Relaxed structures from a DFT study of interstitial Pt in Bi2Te3 (R-3m)

They can include metastable forms and reference structures, such as a clean host or a free molecule. Learned potentials proposed many of the starting structures, and made any amorphous part.

A periodic cell (Bi38PtTe57, charge +2), relaxed in r2SCAN+rVV10 with forces of up to 0.11 eV/Å left:
96
Lattice="-4.3949 10.1496 -10.4599 -15.3822 3.8061 0 -4.3949 12.687 10.4599" pbc="T T T"
Bi -8.779 12.64 -8.443
Bi -17.618 12.66 -8.383
Bi -13.257 12.768 -8.429
Te -8.845 15.284 -6.769
Te -4.403 7.564 -6.711
Te -15.391 11.432 -6.709
Te -6.596 11.449 -6.69
Te -17.598 15.227 -6.708
Te -13.223 15.293 -6.724
Te -10.975 11.56 -6.642
Pt -9.86 15.39 -4.36
Te -11.079 13.233 -4.115
Te -8.713 17.735 -3.828
Te -6.586 6.334 -3.709
Te -10.984 6.37 -3.725
Te -13.27 10.137 -3.688
Te -8.735 10.061 -3.705
Te -17.606 10.173 -3.725
Te -4.417 10.19 -3.728
Te -15.418 13.991 -3.72
Te -6.546 13.963 -3.717
Te -17.557 17.833 -3.709
Te -13.177 17.847 -3.724
Bi -13.167 5.131 -2.053
Bi -8.716 12.612 -2.093
Bi -15.359 16.496 -2.071
Bi -10.93 16.568 -2.103
Bi -8.782 5.072 -2.009
Bi -4.398 5.085 -2.012
Bi -15.435 8.837 -2.033
Bi -11.018 8.888 -2.008
Bi -6.557 8.853 -2.001
Bi -17.655 12.71 -2.042
Bi -19.732 16.537 -2.026
Bi -6.57 16.496 -2.014
Bi -13.181 20.349 -2.018
Bi -17.571 20.371 -1.998
Bi -13.364 12.61 -1.913
Bi -8.8 20.475 -1.87
Te -13.127 15.261 -0.061
Te -10.998 3.824 0.022
Te -6.602 3.843 0.033
Te -13.214 7.62 -0.009
Te -8.824 7.638 -0.011
Te -4.361 7.601 0.028
Te -15.418 11.423 -0.009
Te -10.991 11.435 -0.023
Te -6.616 11.437 -0.045
Te -8.806 15.239 -0.031
Te -17.536 15.255 0.004
Te -19.765 19.046 0.022
Te -21.976 22.842 0.008
Te -13.19 22.874 0.049
Te -2.212 3.815 0.055
Te -15.372 19.121 0.099
Te -11.005 19.104 0.066
Te -17.573 22.875 0.058
Bi -11.048 6.356 2.028
Bi -6.703 6.414 1.989
Bi -13.139 10.165 2.023
Bi -8.806 10.179 2.018
Bi -4.399 10.167 1.999
Bi -15.339 14.012 1.997
Bi -10.979 13.956 2.015
Bi -6.634 13.982 2.001
Bi -8.81 17.731 2.001
Bi -15.429 21.435 2.039
Bi -19.806 21.571 2.048
Bi -15.417 6.415 2.126
Bi -17.55 10.215 2.079
Bi -17.631 17.728 2.057
Bi -13.171 17.737 2.086
Bi -11.007 21.531 2.071
Te -10.985 8.902 3.725
Te -6.586 8.927 3.704
Te -13.169 12.686 3.707
Te -8.79 12.698 3.719
Te -17.537 12.761 3.696
Te -19.819 16.485 3.718
Te -15.382 16.473 3.749
Te -10.963 16.464 3.745
Te -6.61 16.483 3.727
Te -15.34 8.914 3.77
Te -17.604 20.273 3.756
Te -13.189 20.26 3.767
Te -8.812 15.249 6.746
Te -19.808 19.033 6.72
Te -15.367 11.45 6.759
Te -10.992 11.476 6.768
Te -6.599 11.473 6.774
Te -17.597 15.249 6.785
Te -13.183 15.237 6.753
Bi -6.637 13.999 8.447
Bi -15.367 13.982 8.454
Bi -10.99 13.994 8.478
Te -4.411 12.677 10.448

A periodic cell (Bi38PtTe57, charge +2), relaxed in r2SCAN+rVV10 with forces of up to 0.10 eV/Å left:
96
Lattice="-4.3949 10.1496 -10.4599 -15.3822 3.8061 0 -4.3949 12.687 10.4599" pbc="T T T"
Bi -13.172 12.517 -8.581
Bi -17.591 12.664 -8.451
Bi -8.794 12.637 -8.438
Te -4.395 7.599 -6.75
Te -15.364 11.394 -6.778
Te -10.982 11.363 -6.768
Te -6.592 11.36 -6.761
Te -17.601 15.196 -6.758
Te -8.796 15.142 -6.733
Te -13.265 15.255 -6.623
Te -17.627 17.734 -3.767
Te -10.975 6.354 -3.726
Te -6.618 6.376 -3.735
Te -8.793 10.138 -3.716
Te -17.587 10.168 -3.747
Te -13.145 10.152 -3.718
Te -4.414 10.152 -3.703
Te -15.438 13.885 -3.7
Te -10.999 13.913 -3.704
Te -6.601 13.941 -3.723
Te -13.135 17.709 -3.696
Te -8.757 17.696 -3.736
Bi -4.412 5.102 -2.079
Bi -15.334 8.913 -2.054
Bi -15.42 16.431 -2.078
Bi -17.55 20.234 -2.125
Bi -13.157 5.072 -2.042
Bi -8.774 5.108 -1.996
Bi -10.949 8.854 -1.996
Bi -6.605 8.886 -2.008
Bi -17.627 12.631 -1.998
Bi -13.188 12.669 -2.01
Bi -8.779 12.661 -2.016
Bi -10.888 16.427 -1.991
Bi -19.83 16.484 -2.022
Bi -6.538 16.487 -2.028
Bi -8.718 20.22 -2.033
Bi -13.195 20.347 -2.02
Te -6.578 3.731 -0.063
Te -2.212 3.713 -0.097
Te -15.369 19.023 -0.059
Te -10.985 3.804 -0.003
Te -13.202 7.601 -0.017
Te -8.775 7.603 0.04
Te -15.428 11.389 -0.005
Te -10.972 11.406 0.042
Te -6.592 11.408 0.024
Te -17.552 15.222 0.003
Te -13.224 15.233 -0.033
Te -8.76 15.202 0.009
Te -19.753 19.027 0.007
Te -10.978 18.996 -0.033
Te -21.967 22.821 -0.022
Te -13.179 22.8 -0.046
Te -17.564 22.852 0.014
Te -4.459 7.576 0.069
Bi -4.221 10.227 1.923
Bi -15.395 6.27 1.997
Bi -11.007 6.346 2.021
Bi -13.236 10.112 2.029
Bi -15.315 13.937 2.039
Bi -11.03 13.994 1.998
Bi -6.568 13.957 2.004
Bi -17.534 17.806 2.027
Bi -13.183 17.752 2.006
Bi -8.799 17.768 2.008
Bi -15.343 21.526 2.014
Bi -10.984 21.531 1.985
Bi -6.646 6.27 2.101
Bi -17.603 10.149 2.071
Bi -8.875 10.236 2.088
Bi -19.793 21.518 2.051
Te -15.408 8.81 3.709
Te -11.038 8.88 3.716
Te -17.547 12.653 3.723
Te -13.169 12.656 3.729
Te -8.85 12.786 3.7
Te -19.698 16.509 3.688
Te -15.358 16.474 3.719
Te -10.995 16.509 3.711
Te -6.595 16.477 3.723
Te -17.554 20.294 3.737
Te -13.164 20.271 3.71
Te -6.511 9.614 4.107
Pt -7.716 7.45 4.356
Te -6.604 11.277 6.639
Te -15.369 11.425 6.71
Te -10.985 11.386 6.688
Te -17.57 15.216 6.711
Te -13.176 15.275 6.716
Te -8.788 15.268 6.701
Te -19.753 19.056 6.709
Bi -15.346 13.988 8.388
Bi -10.97 13.989 8.391
Bi -6.547 14.088 8.422
Te -4.402 12.648 10.406

A periodic cell (Bi20PtTe30, charge +2), relaxed in r2SCAN+rVV10:
51
Lattice="-10.9873 3.8061 0 -2.1975 6.3435 -10.4599 -2.1975 -8.8809 -10.4599" pbc="T T T"
Bi -8.792 -0.087 -18.887
Bi -13.171 0.096 -18.817
Te -6.586 -1.322 -17.127
Te -13.183 2.561 -17.097
Te -11.046 -1.225 -17.008
Te -13.178 -2.816 -14.487
Pt -11.959 -0.515 -14.548
Te -10.596 1.617 -14.499
Te -8.775 -2.472 -14.284
Te -6.51 1.329 -14.316
Te -13.149 5.189 -14.271
Te -4.377 -2.493 -14.23
Bi -11.013 -3.822 -12.563
Bi -8.753 0.03 -12.601
Bi -6.564 3.823 -12.575
Bi -6.622 -3.742 -12.53
Bi -4.389 0.042 -12.55
Bi -10.965 4.051 -12.489
Bi -13.188 7.681 -12.504
Bi -13.335 0.032 -12.308
Te -13.09 2.524 -10.581
Te -8.799 -5.088 -10.458
Te -13.18 -5.04 -10.455
Te -10.934 -1.289 -10.478
Te -6.593 -1.222 -10.481
Te -4.352 2.534 -10.47
Te -6.579 6.318 -10.454
Te -4.493 -5.089 -10.358
Te -8.774 2.612 -10.395
Te -10.977 6.383 -10.442
Bi -2.181 -6.335 -8.388
Bi -8.785 -2.506 -8.433
Bi -4.341 -2.489 -8.362
Bi -10.942 1.2 -8.42
Bi -6.573 1.28 -8.397
Bi -2.165 1.328 -8.351
Bi -8.792 5.009 -8.355
Bi -4.379 5.063 -8.4
Te -6.551 -3.871 -6.705
Te -2.187 -3.817 -6.651
Te -8.781 -0.044 -6.655
Te -11.013 3.699 -6.665
Te -4.381 -0.013 -6.632
Te -6.598 3.765 -6.627
Te -2.185 3.777 -6.625
Te -6.528 -1.182 -3.841
Te -2.162 -1.172 -3.814
Te -8.731 2.56 -3.817
Te -4.371 2.619 -3.807
Bi -6.557 1.345 -2.062
Bi -2.235 1.315 -2.018

A periodic cell (Bi20PtTe30), relaxed in r2SCAN+rVV10:
51
Lattice="-10.9873 3.8061 0 -2.1975 6.3435 -10.4599 -2.1975 -8.8809 -10.4599" pbc="T T T"
Bi -13.239 -0.08 -18.858
Bi -8.823 -0.007 -18.913
Te -11.009 -1.312 -17.139
Te -6.696 -1.328 -17.147
Te -8.748 2.43 -17.068
Te -13.289 2.504 -17.1
Te -13.236 -2.454 -14.406
Te -8.786 -2.458 -14.352
Te -4.383 -2.428 -14.341
Te -10.975 1.308 -14.317
Te -6.559 1.333 -14.3
Te -13.162 5.13 -14.318
Bi -11.029 -3.781 -12.685
Bi -6.605 -3.764 -12.591
Bi -13.231 0.016 -12.618
Bi -8.792 0.019 -12.57
Bi -4.387 0.042 -12.552
Bi -11 3.822 -12.562
Bi -6.609 3.841 -12.573
Bi -13.186 7.661 -12.608
Te -8.757 -5.07 -10.628
Te -13.176 -5.029 -10.536
Te -4.443 -5.042 -10.538
Te -2.206 -1.285 -10.493
Te -11.035 -1.199 -10.528
Te -6.582 -1.241 -10.504
Te -8.805 2.546 -10.501
Te -4.4 2.572 -10.518
Te -11.018 6.341 -10.528
Te -6.625 6.381 -10.532
Pt -10.786 -3.73 -9.408
Bi -8.817 5.084 -8.461
Bi -4.419 5.079 -8.461
Bi -2.269 -6.29 -8.364
Bi -4.397 -2.545 -8.406
Bi -11.005 1.286 -8.414
Bi -6.612 1.288 -8.437
Bi -2.235 1.26 -8.45
Bi -8.626 -2.406 -8.287
Te -4.445 -0.038 -6.69
Te -2.327 3.724 -6.662
Te -11.03 3.796 -6.693
Te -6.62 3.804 -6.716
Te -2.23 -3.786 -6.621
Te -8.827 0.109 -6.576
Te -8.778 2.596 -3.951
Te -6.603 -1.24 -3.877
Te -2.203 -1.198 -3.87
Te -4.407 2.601 -3.878
Bi -6.63 1.286 -2.155
Bi -2.221 1.321 -2.138

A periodic cell (Bi20PtTe30, charge +1, atomic moments summing to 0.7 μB), relaxed in r2SCAN+rVV10 with forces of up to 0.13 eV/Å left:
51
Lattice="-10.9873 3.8061 0 -2.1975 6.3435 -10.4599 -2.1975 -8.8809 -10.4599" pbc="T T T"
Bi -13.193 -0.024 -18.878
Bi -8.773 -0.047 -18.846
Te -11.008 -1.292 -17.111
Te -6.627 -1.348 -17.106
Te -13.228 2.485 -17.145
Te -13.192 -2.533 -14.292
Te -8.796 -2.49 -14.284
Te -4.384 -2.477 -14.289
Te -10.972 1.313 -14.295
Te -13.169 5.104 -14.277
Te -8.696 5.051 -14.277
Te -6.599 1.358 -14.242
Bi -6.606 -3.785 -12.556
Bi -13.204 0.007 -12.585
Bi -10.985 3.799 -12.553
Bi -11.005 -3.802 -12.525
Bi -8.841 -0.009 -12.536
Bi -4.392 0.008 -12.518
Bi -13.174 7.562 -12.521
Bi -6.599 3.794 -12.383
Te -8.792 -5.092 -10.49
Te -4.405 -5.125 -10.53
Te -6.632 -1.268 -10.491
Te -13.183 2.516 -10.513
Te -11.005 6.342 -10.498
Te -2.221 6.342 -10.456
Te -10.995 -1.287 -10.442
Te -8.816 2.536 -10.429
Te -4.383 2.511 -10.449
Te -6.607 6.371 -10.414
Bi -4.412 -2.549 -8.559
Bi -2.237 -6.433 -8.438
Bi -8.825 -2.509 -8.417
Bi -6.621 1.237 -8.421
Bi -11.013 1.254 -8.388
Bi -2.171 1.254 -8.405
Bi -8.796 5.048 -8.358
Bi -4.405 5.032 -8.389
Te -2.317 -3.807 -6.667
Te -8.832 -0.051 -6.66
Te -4.413 -0.113 -6.697
Te -6.627 3.726 -6.655
Te -2.216 3.736 -6.658
Te -6.517 -3.765 -6.618
Te -11.027 3.74 -6.647
Pt -4.407 -2.551 -5.236
Te -2.295 -1.332 -3.863
Te -8.773 2.567 -3.795
Te -4.386 2.596 -3.84
Bi -2.242 1.294 -2.099
Bi -6.576 1.336 -2.046

A periodic cell (Bi20PtTe30, charge +3, atomic moments summing to 0.7 μB), relaxed in r2SCAN+rVV10 with forces of up to 0.15 eV/Å left:
51
Lattice="-10.9873 3.8061 0 -2.1975 6.3435 -10.4599 -2.1975 -8.8809 -10.4599" pbc="T T T"
Bi -13.184 -0.219 -18.886
Bi -8.813 -0.037 -18.81
Te -11.013 -1.359 -17.065
Te -6.631 -1.31 -17.057
Te -8.808 2.498 -17.094
Te -13.209 2.637 -16.913
Te -13.518 4.68 -14.887
Te -4.467 -2.577 -14.252
Te -8.801 -2.526 -14.258
Te -11.002 1.317 -14.297
Te -13.144 -2.497 -14.23
Te -6.63 1.316 -14.243
Bi -8.824 0.013 -12.558
Bi -10.953 3.783 -12.611
Bi -13.012 7.654 -12.56
Bi -6.665 -3.872 -12.525
Bi -4.558 -0.134 -12.5
Bi -13.233 0.008 -12.501
Bi -6.514 3.805 -12.456
Bi -10.982 -3.671 -12.36
Te -11.021 -1.313 -10.492
Te -6.659 -1.289 -10.496
Te -2.229 -1.238 -10.465
Te -8.865 2.578 -10.509
Te -4.358 2.575 -10.499
Te -8.814 -5.11 -10.414
Te -4.415 -5.118 -10.445
Te -6.576 6.321 -10.432
Te -13.168 10.102 -10.446
Te -10.955 6.387 -10.323
Bi -4.459 -2.543 -8.459
Bi -6.462 1.354 -8.474
Bi -2.28 -6.343 -8.394
Bi -11.062 1.353 -8.393
Bi -8.739 5.031 -8.358
Bi -8.785 -2.584 -8.338
Bi -2.203 1.212 -8.328
Bi -4.358 5.077 -8.343
Te -8.767 0.005 -6.778
Te -2.302 -3.813 -6.704
Te -4.455 -0.055 -6.68
Te -11 3.739 -6.59
Te -6.565 3.739 -6.632
Te -2.221 3.732 -6.599
Pt -9.292 -0.196 -4.147
Te -8.687 2.445 -3.888
Te -2.119 -1.303 -3.791
Te -6.637 -1.164 -3.824
Te -4.359 2.523 -3.798
Bi -2.157 1.24 -2.056
Bi -6.506 1.298 -1.967

A periodic cell (Bi20PtTe30, charge +3, atomic moments summing to 0.6 μB), relaxed in r2SCAN+rVV10:
51
Lattice="-10.9873 3.8061 0 -2.1975 6.3435 -10.4599 -2.1975 -8.8809 -10.4599" pbc="T T T"
Bi -8.84 0.012 -18.905
Bi -13.208 0.087 -18.833
Te -6.635 -1.288 -17.223
Te -13.274 2.611 -17.17
Te -11.03 -1.11 -16.923
Te -11.139 1.136 -14.859
Te -4.585 -2.432 -14.491
Te -13.254 -2.681 -14.45
Te -8.841 -2.459 -14.339
Te -6.562 1.313 -14.317
Te -13.1 5.078 -14.285
Te -8.723 5.069 -14.28
Bi -13.652 -0.216 -12.85
Bi -11.041 -3.815 -12.572
Bi -6.695 -3.803 -12.6
Bi -4.362 0 -12.601
Bi -8.677 -0.08 -12.545
Bi -6.555 3.801 -12.521
Bi -13.174 7.608 -12.531
Bi -10.933 3.98 -12.419
Pt -11.314 1.096 -12.279
Te -11.025 -1.137 -10.567
Te -13.033 2.405 -10.57
Te -4.521 -5.085 -10.498
Te -8.854 -5.035 -10.532
Te -6.553 -1.251 -10.486
Te -4.338 2.464 -10.478
Te -6.608 6.316 -10.475
Te -10.964 6.396 -10.42
Te -8.758 2.611 -10.323
Bi -2.277 -6.308 -8.499
Bi -8.768 -2.487 -8.464
Bi -4.406 5.04 -8.477
Bi -4.333 -2.534 -8.394
Bi -6.522 1.251 -8.371
Bi -2.149 1.253 -8.369
Bi -8.745 4.947 -8.409
Bi -10.948 1.23 -8.284
Te -6.586 -3.787 -6.765
Te -2.218 3.75 -6.694
Te -2.217 -3.887 -6.645
Te -8.749 -0.054 -6.623
Te -4.354 -0.057 -6.629
Te -10.963 3.757 -6.595
Te -6.561 3.772 -6.649
Te -2.181 -1.283 -3.838
Te -8.758 2.563 -3.83
Te -4.4 2.558 -3.842
Bi -2.263 1.201 -2.104
Bi -6.578 1.263 -2.089
Te -10.98 3.797 -0.04

A periodic cell (Bi20PtTe30, charge +3, atomic moments summing to 0.7 μB), relaxed in r2SCAN+rVV10:
51
Lattice="-10.9873 3.8061 0 -2.1975 6.3435 -10.4599 -2.1975 -8.8809 -10.4599" pbc="T T T"
Bi -13.16 0.026 -18.84
Bi -8.756 -0.034 -18.812
Te -10.999 -1.318 -17.152
Te -8.817 2.477 -17.071
Te -6.63 -1.379 -17.041
Te -13.153 2.46 -17.017
Te -13.233 -2.738 -14.626
Te -8.76 -2.523 -14.279
Te -4.374 -2.523 -14.276
Te -13.186 5.074 -14.262
Te -8.8 5.083 -14.277
Te -10.953 1.245 -14.242
Te -6.639 1.247 -14.245
Bi -10.841 -3.967 -12.556
Bi -13.23 7.557 -12.564
Bi -6.579 -3.811 -12.533
Bi -8.812 -0.032 -12.461
Bi -4.441 0 -12.502
Bi -6.651 3.747 -12.533
Bi -10.983 3.803 -12.504
Bi -13.192 0.228 -12.408
Pt -13.352 -2.659 -11.975
Te -2.222 -8.778 -10.463
Te -4.28 -5.198 -10.457
Te -8.825 2.494 -10.456
Te -4.394 2.523 -10.47
Te -6.645 6.348 -10.484
Te -11.044 6.366 -10.506
Te -8.747 -5.095 -10.428
Te -6.576 -1.351 -10.439
Te -11.06 -1.303 -10.388
Te -2.216 -1.228 -10.405
Bi -8.807 5.078 -8.457
Bi -8.774 -2.573 -8.361
Bi -6.609 1.233 -8.438
Bi -2.214 1.323 -8.358
Bi -4.46 5.087 -8.439
Bi -4.391 -2.56 -8.325
Bi -10.979 1.189 -8.345
Bi -2.177 -6.372 -8.18
Te -4.43 -0.054 -6.654
Te -6.644 3.766 -6.724
Te -2.256 3.825 -6.657
Te -8.791 -0.036 -6.634
Te -11.004 3.839 -6.579
Te -2.206 -3.82 -6.523
Te -2.248 -1.421 -3.962
Te -4.535 2.632 -3.973
Te -8.828 2.524 -3.887
Bi -2.493 1.113 -2.392
Bi -6.651 1.241 -2.118

A periodic cell (Bi20PtTe30, charge +4), relaxed in HSE06:
51
Lattice="-10.9873 3.8061 0 -2.1975 6.3435 -10.4599 -2.1975 -8.8809 -10.4599" pbc="T T T"
Bi -13.154 0.001 -18.874
Bi -8.747 -0.052 -18.824
Te -13.192 2.537 -17.197
Te -10.983 -1.257 -17.09
Te -6.601 -1.332 -17.132
Te -13.181 -2.509 -14.311
Te -8.808 -2.453 -14.302
Te -4.384 -2.42 -14.308
Te -11.006 1.325 -14.345
Te -13.097 5.112 -14.273
Te -6.572 1.541 -14.19
Te -8.572 5.027 -14.24
Bi -13.255 0.035 -12.676
Bi -6.597 -3.704 -12.607
Bi -8.923 0.01 -12.586
Bi -10.96 3.749 -12.619
Bi -11.008 -3.764 -12.528
Bi -4.29 0.06 -12.492
Bi -13.086 7.507 -12.481
Bi -6.555 3.839 -12.206
Te -4.405 -5.148 -10.584
Te -6.615 -1.19 -10.563
Te -13.145 2.588 -10.597
Te -8.759 -5.082 -10.524
Te -10.95 -1.236 -10.468
Te -11.018 6.355 -10.477
Te -2.218 -8.832 -10.416
Te -4.366 2.502 -10.38
Te -6.573 6.458 -10.356
Te -8.827 2.528 -10.347
Bi -4.431 -2.533 -8.735
Bi -2.266 -6.485 -8.492
Bi -8.885 -2.394 -8.458
Bi -6.691 1.247 -8.449
Bi -2.063 1.297 -8.357
Bi -11.011 1.365 -8.322
Bi -4.379 5.011 -8.335
Bi -8.71 5.075 -8.263
Te -4.415 -0.228 -6.752
Te -2.409 -3.712 -6.699
Te -6.445 -3.647 -6.679
Te -8.872 0.005 -6.669
Te -6.591 3.729 -6.632
Te -10.966 3.79 -6.598
Te -2.169 3.761 -6.643
Pt -4.394 -2.516 -5.24
Te -2.345 -1.381 -3.802
Te -4.377 2.64 -3.814
Te -8.773 2.578 -3.741
Bi -2.235 1.357 -2.122
Bi -6.514 1.451 -1.991

A periodic cell (Bi20PtTe30, charge +3, net moment 1 μB), relaxed in HSE06:
51
Lattice="-10.9873 3.8061 0 -2.1975 6.3435 -10.4599 -2.1975 -8.8809 -10.4599" pbc="T T T"
Bi -13.162 0 -18.884
Bi -8.747 -0.052 -18.832
Te -13.201 2.531 -17.189
Te -10.989 -1.259 -17.11
Te -6.607 -1.324 -17.121
Te -13.176 -2.507 -14.293
Te -8.805 -2.454 -14.282
Te -4.383 -2.432 -14.298
Te -10.982 1.332 -14.321
Te -13.122 5.112 -14.267
Te -6.584 1.447 -14.164
Te -8.593 5.037 -14.243
Bi -6.598 -3.726 -12.59
Bi -13.235 0.047 -12.645
Bi -8.883 0.015 -12.561
Bi -10.957 3.77 -12.593
Bi -11.003 -3.765 -12.518
Bi -4.332 0.046 -12.497
Bi -13.104 7.516 -12.495
Bi -6.572 3.815 -12.249
Te -4.402 -5.132 -10.572
Te -13.14 2.564 -10.567
Te -8.758 -5.074 -10.514
Te -6.624 -1.207 -10.534
Te -10.998 6.368 -10.504
Te -2.221 -8.84 -10.428
Te -10.97 -1.252 -10.44
Te -4.357 2.517 -10.407
Te -8.83 2.551 -10.375
Te -6.577 6.442 -10.368
Bi -4.411 -2.508 -8.693
Bi -2.252 -6.478 -8.485
Bi -8.865 -2.402 -8.446
Bi -6.648 1.263 -8.445
Bi -2.099 1.294 -8.383
Bi -4.382 5.034 -8.353
Bi -11.014 1.345 -8.348
Bi -8.732 5.066 -8.297
Te -4.397 -0.136 -6.779
Te -6.443 -3.663 -6.666
Te -2.39 -3.726 -6.698
Te -8.848 0.005 -6.675
Te -2.175 3.764 -6.66
Te -6.596 3.743 -6.644
Te -10.988 3.784 -6.621
Pt -4.393 -2.516 -5.24
Te -2.341 -1.369 -3.816
Te -8.768 2.583 -3.751
Te -4.373 2.632 -3.821
Bi -2.233 1.36 -2.111
Bi -6.53 1.444 -1.998

A periodic cell (Bi20PtTe30, charge +2), relaxed in HSE06:
51
Lattice="-10.9873 3.8061 0 -2.1975 6.3435 -10.4599 -2.1975 -8.8809 -10.4599" pbc="T T T"
Bi -13.184 -0.023 -18.89
Bi -8.764 -0.096 -18.848
Te -13.218 2.487 -17.175
Te -6.63 -1.371 -17.124
Te -11.013 -1.295 -17.13
Te -13.19 -2.532 -14.276
Te -8.812 -2.492 -14.255
Te -4.389 -2.48 -14.275
Te -10.963 1.299 -14.284
Te -8.654 5.023 -14.265
Te -13.165 5.068 -14.258
Te -6.619 1.323 -14.161
Bi -6.616 -3.773 -12.559
Bi -13.224 0.026 -12.615
Bi -10.964 3.763 -12.569
Bi -11.018 -3.803 -12.514
Bi -8.858 -0.027 -12.516
Bi -4.396 -0.002 -12.505
Bi -13.151 7.493 -12.521
Bi -6.613 3.75 -12.336
Te -4.41 -5.155 -10.554
Te -8.775 -5.1 -10.501
Te -6.629 -1.255 -10.494
Te -13.153 2.512 -10.535
Te -11.017 6.358 -10.543
Te -10.98 -1.303 -10.399
Te -8.844 2.538 -10.407
Te -4.383 2.503 -10.447
Te -2.241 6.348 -10.444
Te -6.603 6.406 -10.387
Bi -4.397 -2.513 -8.608
Bi -2.251 -6.48 -8.452
Bi -8.844 -2.439 -8.414
Bi -6.612 1.247 -8.437
Bi -11.033 1.284 -8.374
Bi -2.154 1.271 -8.422
Bi -4.397 5.019 -8.383
Bi -8.775 5.026 -8.326
Te -4.394 -0.077 -6.784
Te -2.36 -3.778 -6.678
Te -8.832 -0.013 -6.68
Te -6.623 3.728 -6.666
Te -2.201 3.74 -6.688
Te -11.033 3.753 -6.661
Te -6.441 -3.706 -6.618
Pt -4.408 -2.546 -5.236
Te -2.371 -1.384 -3.857
Te -8.784 2.566 -3.765
Te -4.385 2.621 -3.822
Bi -2.253 1.339 -2.101
Bi -6.563 1.383 -2.031

A periodic cell (Bi20PtTe30, charge +1, net moment 1 μB), relaxed in HSE06:
51
Lattice="-10.9873 3.8061 0 -2.1975 6.3435 -10.4599 -2.1975 -8.8809 -10.4599" pbc="T T T"
Bi -13.221 -0.052 -18.843
Bi -8.854 -0.035 -18.844
Te -11.048 -1.317 -17.088
Te -6.645 -1.328 -17.1
Te -13.214 2.465 -17.112
Te -8.834 2.517 -17.101
Pt -5.46 2.862 -14.809
Te -6.683 0.693 -14.488
Te -13.192 5.085 -14.256
Te -4.377 -2.58 -14.228
Te -13.207 -2.528 -14.208
Te -8.846 -2.539 -14.198
Te -11.006 1.297 -14.217
Te -8.817 5.141 -14.241
Bi -4.41 -0.107 -12.575
Bi -6.606 3.883 -12.591
Bi -13.216 7.606 -12.558
Bi -11.053 -3.855 -12.502
Bi -6.653 -3.812 -12.48
Bi -13.19 -0.019 -12.506
Bi -11.027 3.837 -12.528
Bi -8.948 -0.085 -12.428
Te -4.43 -5.112 -10.453
Te -6.617 -1.281 -10.453
Te -2.243 -1.282 -10.482
Te -4.419 2.536 -10.461
Te -8.762 2.57 -10.475
Te -11.007 6.343 -10.453
Te -8.817 -5.097 -10.429
Te -11.031 -1.319 -10.436
Te -2.236 6.307 -10.43
Te -6.617 6.389 -10.401
Bi -10.898 1.327 -8.5
Bi -4.438 4.939 -8.451
Bi -8.796 -2.577 -8.373
Bi -4.454 -2.483 -8.351
Bi -2.215 1.245 -8.443
Bi -6.625 1.254 -8.412
Bi -8.819 5.094 -8.377
Bi -2.225 -6.455 -8.349
Te -2.19 -3.814 -6.756
Te -8.834 -0.034 -6.711
Te -4.43 -0.021 -6.67
Te -6.64 3.749 -6.677
Te -2.254 3.72 -6.686
Te -11.014 3.763 -6.715
Te -2.08 -1.181 -3.893
Te -8.789 2.556 -3.782
Te -4.4 2.581 -3.74
Bi -6.631 1.283 -2.038
Bi -2.263 1.409 -1.896

A periodic cell (Bi20PtTe30), relaxed in HSE06:
51
Lattice="-10.9873 3.8061 0 -2.1975 6.3435 -10.4599 -2.1975 -8.8809 -10.4599" pbc="T T T"
Bi -8.746 0.016 -18.932
Bi -13.171 0.036 -18.829
Te -6.589 -1.286 -17.158
Te -10.994 -1.21 -17.066
Te -13.176 2.547 -17.138
Pt -12.003 -0.609 -14.597
Te -13.201 -2.87 -14.426
Te -10.628 1.562 -14.433
Te -8.765 -2.456 -14.255
Te -4.399 -2.459 -14.212
Te -6.524 1.342 -14.24
Te -13.139 5.161 -14.232
Bi -11.005 -3.802 -12.558
Bi -8.773 0.072 -12.563
Bi -6.626 -3.733 -12.532
Bi -4.38 0.053 -12.519
Bi -6.579 3.834 -12.507
Bi -10.979 3.918 -12.471
Bi -13.17 7.659 -12.488
Bi -13.297 0.042 -12.393
Te -13.169 -5.053 -10.459
Te -8.795 -5.06 -10.452
Te -10.96 -1.282 -10.5
Te -6.569 -1.215 -10.467
Te -13.117 2.573 -10.512
Te -4.444 -5.074 -10.406
Te -8.767 2.593 -10.419
Te -4.365 2.559 -10.446
Te -6.575 6.342 -10.433
Te -10.961 6.375 -10.435
Bi -10.962 1.219 -8.458
Bi -2.174 -6.332 -8.403
Bi -8.773 -2.521 -8.448
Bi -4.367 -2.476 -8.416
Bi -6.578 1.276 -8.404
Bi -2.178 1.273 -8.41
Bi -4.374 5.073 -8.389
Bi -8.798 5.044 -8.348
Te -6.522 -3.773 -6.767
Te -2.196 -3.815 -6.701
Te -8.79 -0.031 -6.698
Te -4.383 0.002 -6.669
Te -11.009 3.695 -6.718
Te -6.591 3.781 -6.659
Te -2.197 3.77 -6.66
Te -6.527 -1.188 -3.767
Te -8.727 2.557 -3.769
Te -4.365 2.616 -3.759
Te -2.177 -1.21 -3.741
Bi -6.565 1.309 -2.034
Bi -2.239 1.288 -1.991
